{"compound": "B1 potassium iodide", "measured": "Debye temperature 131 K (calorimetric, limit T to 0 K)", "method": "r2SCANh", "ΘD [K]": 137}
{"compound": "Nb2AlC MAX phase", "space_group": "P63/mmc", "measured": "Debye temperature 540 K (211 MAX phase, calorimetric)", "method": "HSEsol", "ΘD [K]": 602}
{"compound": "AlB2-type chromium diboride", "space_group": "P6/mmm", "measured": "Debye temperature 726 K", "method": "HSEsol", "ΘD [K]": 1075}
{"compound": "chalcopyrite silver gallium disulfide", "space_group": "I-42d", "measured": "Debye temperature 255 K (single crystal)", "method": "HSE06+D3", "ΘD [K]": 250}
{"compound": "pyrochlore neodymium zirconium oxide", "measured": "Debye temperature 514 K (pyrochlore, powder, calorimetric, heat capacity)", "method": "HSEsol", "ΘD [K]": 545}
{"compound": "cubic Laves phase HfZn2", "measured": "Debye temperature 289 K (cubic Laves, MgCu2 type, calorimetric, low-temperature heat capacity)", "method": "HSE06+D3", "ΘD [K]": 374}
{"compound": "skutterudite iridium triantimonide", "measured": "Debye temperature 303 K (skutterudite)", "method": "HSEsol", "ΘD [K]": 321}
{"compound": "Cu3Mg(OH)6Cl2", "space_group": "P-3m1", "method": "B3LYP", "ΘD [K]": 410}
{"compound": "fcc Ir", "space_group": "Fm-3m", "measured": "Debye temperature 425 K (fcc, 0 K)", "method": "HSEsol", "ΘD [K]": 476}
{"compound": "Heusler LiPd2Ge", "space_group": "Fm-3m", "measured": "Debye temperature 244 K (from the heat capacity's T³ term, on a polycrystal)", "method": "PBE0", "ΘD [K]": 351}
{"compound": "ZnWO4", "space_group": "P2/c", "method": "HSE", "ΘD [K]": 372}
{"compound": "cubic strontium difluoride", "space_group": "Fm-3m", "measured": "Debye temperature 378 K (cubic, single crystal)", "method": "PBE0", "ΘD [K]": 374}
{"compound": "γ-CuI", "space_group": "F-43m", "measured": "Debye temperature 181 K (zincblende)", "method": "r2SCANh", "ΘD [K]": 181}
{"compound": "niobium iron antimonide", "space_group": "F-43m", "measured": "Debye temperature 375 K (polycrystal, calorimetric, C/T vs T² fit below 11 K)", "method": "PBE0", "ΘD [K]": 422}
{"compound": "full-Heusler Ni2NbSn", "measured": "Debye temperature 208 K (calorimetric, low-temperature specific heat)", "method": "B3LYP", "ΘD [K]": 302}
{"compound": "hexagonal close-packed rhenium", "measured": "Debye temperature 430 K (calorimetric, low-temperature limit)", "method": "B3LYP", "ΘD [K]": 391}